DFT results

## orthorhombic Ti3Au2NiInAl2 (Amm2), keeping the Ti3Ir2NiInAl2 lattice
r2SCAN results
density of states within about 0.2 eV of the Fermi level: 0.670 states/eV per atom

## cubic spinel Zn2SiO4
r2SCAN results
density: 5.482 g/cm³
mean distance to the nearest neighbour: 1.785 Å
lattice constant a: 8.143 Å
mean distance from Si to its 4 nearest neighbours: 1.660 Å
measured: Zn2SiO4 (willemite, R-3): density 3.9 g/cm³

## LaRhF6 (R-3)
PBEsol+DMFT results
largest lasting moment of a d shell in the paramagnet: 0.000 μB
largest instantaneous moment of a d shell: 0.782 μB

## monoclinic Cd2Hg2ZnSe5 (Cm), +0.75% (001) biaxial strain
LC-ωPBE results
calculated band gap: 5.4 eV

## MgScGa6 (P4/mmm)
HSE06 results
remark: doubtful: it includes the strain energy of another functional's geometry
formation energy: -0.3 eV/atom

## orthorhombic CaAg2GeS4 (I222), under uniaxial strain of -0.75% in the [100] direction
DD-RSH-CAM results
calculated band gap: 1.8 eV

## SnSi7 (R3)
PBEsol results
volume: 19 Å³/atom

## orthorhombic La2AlSi2 (Immm)
PBEsol results
density of states within about 0.2 eV of the Fermi level: 0.767 states/eV per atom
shear modulus (Hill average): 48.65 GPa
Young's modulus (Hill average): 120.3 GPa
Poisson's ratio (Hill average): 0.237
longitudinal speed of sound in a polycrystal: 5.164 km/s
transverse speed of sound in a polycrystal: 3.033 km/s

## trigonal SnSi2Ge3 (P3m1)
HISS+SOC results
volume: 23 Å³/atom

## monoclinic CsTlHgS2 (P2/c)
r2SCAN results
mean electronic relative permittivity: 4.603
long-wavelength refractive index (mean over directions): 2.145

## orthorhombic MoPd5 (Cmmm)
EAM (force field) results
volume: 15 Å³/atom

## γ-CuBr (F-43m)
HSE06 results
calculated band gap: 2.2 eV
measured: band gap 3.07 eV (1.6 K)

## tetragonal Hf4CuZn (P4/mmm)
LDA results
remark: doubtful: it includes the strain energy of another functional's geometry
formation energy: -0.1 eV/atom

## SrMgS2O8 (R-3)
r2SCAN-L results
volume: 12 Å³/atom

## cubic WMn2Ga (Fm-3m)
r2SCAN results
formation energy: 0.0 eV/atom

## Nb2C (Pnnm)
PBEsol+DMFT results
largest lasting moment of a d shell in the paramagnet: 0.000 μB
largest instantaneous moment of a d shell: 1.688 μB
mass enhancement of the quasiparticles: 1.076